With r²SCAN, we obtain for Hg₂GeTe₄ [I4̄] a heat of formation of -0.15 eV atom⁻¹.

Calculations on PbV₂O₆ (lead(II) metavanadate) [C222] with PBEsol yield a heat of formation of -2.15 eV atom⁻¹. Experimentally, PbV2O6 (Pnma) has a formation enthalpy of -1842 kJ/mol (room-temperature solution calorimetry).

Calculations on ScZrAl₄ [F4̄3m] with r2SCAN-L yield a heat of formation of -0.57 eV atom⁻¹.

With optB86b-vdW, we obtain for FeCu2Al4 [I4/mmm] (remark: doubtful: it includes the strain energy of another functional's geometry) a heat of formation of -0.25 eV atom⁻¹.

Calculations on Ti₃HfAl₈ [P3m1] with r²SCAN yield a heat of formation of -0.43 eV atom⁻¹.

With PBEsol, we obtain for Mn2FeSn [P4/mmm] a heat of formation of 0.12 eV atom⁻¹.

Calculations on WVS3Se [P3m1] with r2SCAN+D3(BJ) yield a heat of formation of -0.96 eV atom⁻¹.

With r²SCAN, we obtain for V₃Mo₂Rh [P4/mmm] a heat of formation of -0.22 eV atom⁻¹.

With N12, we obtain for Sc2HfZnN [P4/mmm] a heat of formation of -0.85 eV atom⁻¹.

With LDA, we obtain for KPbTlBr₆ [P312] (remark: doubtful: it includes the strain energy of another functional's geometry) a heat of formation of -1.15 eV atom⁻¹.

Calculations on CaTiPt₂Sn [I4̄m2] with HSE06 yield a heat of formation of -0.86 eV atom⁻¹.

Calculations on Mg₄ZnS₃Se₂ [R3m] with r2SCAN+SOC yield a heat of formation of -1.45 eV atom⁻¹.

Calculations on CdHg4Se5 [I-4m2] with PET-OMAD-S+D3(BJ) (machine-learned potential) yield a heat of formation of -0.20 eV atom⁻¹.

Calculations on Pt2In2Sn [P-3m1] with LDA (remark: doubtful: it includes the strain energy of another functional's geometry) yield a heat of formation of -0.43 eV atom⁻¹.

With LAK, we obtain for ScInSb₂S₆ [R3m] (remark: doubtful: it includes the strain energy of another functional's geometry) a heat of formation of -0.82 eV atom⁻¹.

With WC, we obtain for MnCoNiZn [F4̄3m] a heat of formation of -0.08 eV atom⁻¹.